Simulation summary

Crystal	Symmetry	Case	Method	Remark	Result	lab value
trigonal As3Ga8P4Sb	P3m1, trigonal	-	LDA	-	volume 21.6 Å³/atom	-
cubic Ca3O5Pb	P-43m, cubic	-	MACE-MPA-0 (machine-learned potential)	-	volume 16.8 Å³/atom	-
monoclinic Ge2Nb2O7	C2/m, monoclinic	-	HSE06	-	theoretical smallest direct gap 2.904 eV	-
tetragonal CuPtW	P4/nmm, tetragonal	-	PET-OMat-S (machine-learned potential)	-	volume 14.5 Å³/atom	-
tetragonal AuSc4Zn3	P4/mmm, tetragonal	-	HSE06	-	formation energy -0.53 eV/atom	-
rhombohedral As3In4Sb	R3m, rhombohedral	-	AM05	doubtful: it includes the strain energy of another functional's geometry	formation energy -0.17 eV/atom	-
monoclinic AsAu2Cs3KP	Pm, monoclinic	+2% biaxial strain parallel to (001), zero out-of-plane strain	DD-r2SCANH	-	theoretical band gap 1.86 eV	-
rhombohedral Mg3SeTe4Zn2	R3m, rhombohedral	-	HSE06	-	volume 30.5 Å³/atom	-
CaIrO3-type magnesium metagermanate	-	ε_biax = -2% in the (010) plane	HSE06	-	theoretical band gap 5.12 eV	unstrained MgGeO3 (Pbca): optical gap 5.68 eV (polycrystal, 295 K, diffuse reflectance)
tetragonal tungsten digermanide	I4/mmm, tetragonal	-	RPA@r2SCAN	-	formation energy 0.06 eV/atom	-
tetragonal KLiO	I4/mmm, tetragonal	-	PBEsol	-	shear modulus (Hill average) 9.97 GPa; Young's modulus (Hill average) 26.90 GPa; elastic constant C11 44.21 GPa; elastic constant C12 26.07 GPa; elastic constant C13 17.86 GPa	-
cubic GaNi4Ti	F-43m, cubic	-	PBEsol	-	bulk modulus 199 GPa	-
stannite Cu2ZnSiTe4	I-42m	-	PBEsol	-	volume 26.0 Å³/atom	-
rhombohedral Cd2Ir3Zr2	R-3m, rhombohedral	+2.4% uniaxial strain parallel to [1-100]	r2SCAN	-	lattice constant c 21.64 Å; density 12.28 g/cm³; mean distance to the nearest neighbour 2.725 Å; shortest distance from Ir to its first shell of neighbours 2.666 Å; longest distance from Ir to its first shell of neighbours 3.163 Å; mean transverse strain -0.823 %	-
tetragonal Ag2Ga3Ta	P4mm, tetragonal	-	r2SCAN	doubtful	density of states within about 0.2 eV of the Fermi level 0.401 states/eV per atom	-
LiZnSbO4	I-4	-	SevenNet-l3i5+D3(BJ) (machine-learned potential)	-	formation energy -1.47 eV/atom	-
rhombohedral F6MoPb	R-3, rhombohedral	-	PBEsol	-	elastic constant C13 5.40 GPa; elastic constant C33 19.58 GPa; elastic constant C44 12.03 GPa; largest spin moment on one atom 1.233 μB; Poisson's ratio (Hill average) 0.023; longitudinal speed of sound in a polycrystal 1.714 km/s	-
rhombohedral Cd3GeI8	R-3m, rhombohedral	ε_biax = +0.5% in the (0001) plane	r2SCAN+rVV10	-	energy relative to the unstrained cell 0.293 meV/atom; mean in-plane stress, positive in tension 0.258 GPa	-
rhombohedral BGaTa2	R3m, rhombohedral	-	r2SCAN+rVV10	-	density of states within about 0.2 eV of the Fermi level 0.294 states/eV per atom; mean Fermi velocity 5.432 10⁵ m/s	-
orthorhombic Cu2NaPS2Se2	Fmm2, orthorhombic	-	r2SCAN+D3(BJ)	-	formation energy -0.53 eV/atom	-
tetragonal Mg3Rh4Ti	P4/mmm, tetragonal	-	PBEsol+DMFT	-	largest lasting moment of a d shell in the paramagnet 0.069 μB; largest instantaneous moment of a d shell 1.543 μB; mass enhancement of the quasiparticles 1.111	-
CsRbPb2I6	Pmn21	-	PBEsol	-	transverse speed of sound in a polycrystal 1.083 km/s; elastic Debye temperature 102.9 K	-
rhombohedral AsAuPb	R3m, rhombohedral	-	MS2	-	formation energy 0.31 eV/atom	-
CaAgInSi2	I-4m2	-	HSE06	doubtful	density of states within about 0.2 eV of the Fermi level 0.218 states/eV per atom	-